Calculations on Ag2IrMg6 (P-3m1) with WC yield a calculated E_g of 0.00 eV. With GGA-PBEsol, we obtain for YPd2Ge2 (I4/mmm) an enthalpy of formation of -0.86 eV/atom. Calculations on Lu4N2O3 (C2/m) with GGA-PBEsol yield a static dielectric constant κ of 20.1. With r²SCAN, we obtain for InAlAc2Te4 (Pm) an average high-frequency dielectric constant of 12.09 and a directionally averaged long-wavelength refractive index of 3.477. With r²SCAN, we obtain for low-pressure Mg3BN3 (-0.5% biaxial strain in the (11-20) plane) an average volume per atom of 12.3 Å³ per atom. When unstrained Mg3BN3 (P63/mmc) is measured, the volume is 12.46 Å³/atom (diffraction). With r²SCAN, we obtain for Zn2Pt2Rh2NbTi (C222) a density of 12.33 g/cm³, a mean nearest-neighbour distance of 2.704 Å, an a-axis length of 5.647 Å, a unit-cell edge length b of 7.328 Å, a length of lattice vector c of 5.645 Å and a Ti-site bond length averaged over the 12 nearest neighbours of 2.743 Å. Calculations on InZnTiHf (P4mm) (+2.4% biaxial strain in the (001) plane) with PET-OMAD-S (machine-learned potential) yield a strain energy per atom of 6.250 meV per atom and a direction-averaged in-plane stress σ_ip (positive for tension) of 2.107 GPa. Calculations on AgLi4Cl5 (R3m) (+2% uniaxial strain along [1-100]) with GGA-PBEsol (remark: without LO-TO splitting) yield a highest-frequency Γ mode without LO–TO splitting of 414 1/cm. Calculations on MoTa2Nb (F-43m) with HSE yield an average volume per atom of 17.2 Å³ per atom. Calculations on SnBe2SiAs4 (I-4) with HSE yield a calculated E_g of 1.31 eV. With r²SCAN, we obtain for delafossite CuGaO2 (R-3m) (at 7.5 GPa) a static dielectric constant κ of 9.5. With revPBE0, we obtain for Lu2MgGeO6 (R3) (-2.4% biaxial strain in the (0001) plane) a calculated E_g of 7.07 eV. With HSE, we obtain for MgSn2 (R-3m) a calculated E_g of 0.00 eV. Calculations on Mo3TiS6Te2 (P3m1) (+3% biaxial strain in the (0001) plane) with rVV10 (remark: without LO-TO splitting) yield a highest-frequency Γ mode without LO–TO splitting of 392 1/cm. With OFR2, we obtain for HfVPtS6 (P3m1) (on the lattice of HfNbPtS6) a mean density of states in a window of roughly ±0.2 eV centred on E_F of 0.296 states/eV per atom, a spin polarization ratio near the Fermi energy of 74.73 % and a highest spin moment of any atom of 1.226 Bohr magnetons. With r²SCAN, we obtain for Sn2Ge2STe3 (R3m) (-1.5% biaxial strain in the (0001) plane) a lattice strain perpendicular to the (0001) planes of 2.274 %.